{"formula": "WMoSeTe3", "sg": "P3m1", "case": "+1% biaxial strain in the (0001) plane, other dimensions held", "xc": "GW (G0W0@PBEsol)", "calculated band gap [eV]": 0.86}
{"formula": "ordered Ga₀.₇₅Al₀.₂₅As", "sg": "R3m", "case": "uniaxial [1-100] strain of +2%", "xc": "HSE", "calculated band gap [eV]": 1.43, "experimental value": "Ga0.75Al0.25As (alloy, F-43m): band gap = 1.81 eV (film, 300 K, direct, reflectivity)"}
{"formula": "1T-CrSe₂", "case": "(0001) biaxial strain, ε_∥ = +3%, ε_⊥ = 0", "xc": "r²SCAN", "calculated band gap [eV]": 0.00, "experimental value": "CrSe2 (1H (trigonal prismatic) monolayer, P63/mmc): band gap = 0.75 eV (monolayer, film, nanostructure, scanning tunneling spectroscopy)"}
{"formula": "tetragonal AuCsI₃", "sg": "I4/mmm", "case": "ε_biax = -1.2% in the (100) plane", "xc": "HSE06@PBE", "calculated band gap [eV]": 1.10, "experimental value": "unstrained AuCsI3 (I4/mmm): band gap = 1.06 eV (powder, optical absorption edge)"}
{"formula": "Ni9Al2Ge", "sg": "P4/mmm", "xc": "r²SCAN", "calculated band gap [eV]": 0.00}
{"formula": "Pt₃GeSe₄", "case": "ultrathin sheet", "xc": "GGA-PBEsol", "calculated band gap [eV]": 0.22}
{"formula": "ordered Mg₀.₅Zn₀.₅Sn₂O₅", "sg": "Amm2", "xc": "HSE03", "calculated band gap [eV]": 2.62}
{"formula": "ZnLaPO", "sg": "P4/nmm", "case": "ε_biax = -1% in the (100) plane", "xc": "HSE06@PBE", "calculated band gap [eV]": 1.37, "experimental value": "unstrained ZnLaPO (P4/nmm): band gap = 1.5 eV (approximate)"}
{"formula": "ordered In₀.₅Al₀.₅As₀.₅P₀.₅", "sg": "Pmm2", "xc": "HSE", "calculated band gap [eV]": 1.82}
{"formula": "NiPt₂CoGe₄", "sg": "Pm", "case": "uniaxial [100] strain of +1.6%", "xc": "DFT-LDA", "calculated band gap [eV]": 0.00}
{"formula": "AlGaSe₃", "sg": "Cm", "xc": "PBEsol+D3", "calculated band gap [eV]": 0.75}
{"formula": "ZnSiN₂", "sg": "P3m1", "xc": "GW (G0W0@LDA)", "calculated band gap [eV]": 2.03}
{"formula": "ordered Hf₀.₂₅Zr₀.₂₅Ti₀.₅GeSi", "sg": "C2", "case": "uniaxial [100] strain of -1.2%", "xc": "GGA-PBE", "calculated band gap [eV]": 0.00}
{"formula": "211 MAX phase AlV₂C", "case": "ε_biax = -1% in the (0001) plane", "xc": "GGA-PBE", "calculated band gap [eV]": 0.00, "experimental value": "unstrained AlV2C (MAX phase, P63/mmc): band gap = 0 eV (a metal, no gap)"}
{"formula": "tolbachite (CuCl₂)", "case": "+4.5% shear, axes [100] and [010]", "xc": "rev-vdW-DF2", "calculated band gap [eV]": 0.00}
{"formula": "Ga2AlP3", "sg": "I-4m2", "xc": "GLLB-SC", "calculated band gap [eV]": 2.67}
{"formula": "Mo₃SSe₄Te", "sg": "Cm", "xc": "r2SCAN+rVV10", "calculated band gap [eV]": 0.79}
{"formula": "ordered Hf₁.₅Ti₁.₅C₂", "sg": "P3m1", "case": "at 16 GPa", "xc": "DFT-LDA", "calculated band gap [eV]": 0.00}
{"formula": "CsCl-type MgLu", "xc": "SCAN", "calculated band gap [eV]": 0.00}
{"formula": "Ge5C3", "sg": "Pm", "case": "at 3 GPa", "xc": "SCAN", "calculated band gap [eV]": 0.00}
{"formula": "SnHfO₄", "sg": "Imma", "xc": "HSE06@PBE", "calculated band gap [eV]": 3.97}
{"formula": "Na₃PS₄", "sg": "P-42₁c", "case": "at 1.5 GPa", "xc": "TASK", "calculated band gap [eV]": 3.18, "experimental value": "Na3PS4 (P-421c) at ambient pressure: band gap = 4.05 eV (powder, UV-vis diffuse reflectance)"}
{"formula": "SiC₇", "sg": "P-43m", "case": "ε_biax = +1% in the (001) plane", "xc": "DFT-LDA", "calculated band gap [eV]": 2.70}
{"formula": "GeSi4C4Sn", "sg": "P3m1", "case": "at 2 GPa", "xc": "rev-vdW-DF2", "calculated band gap [eV]": 0.00}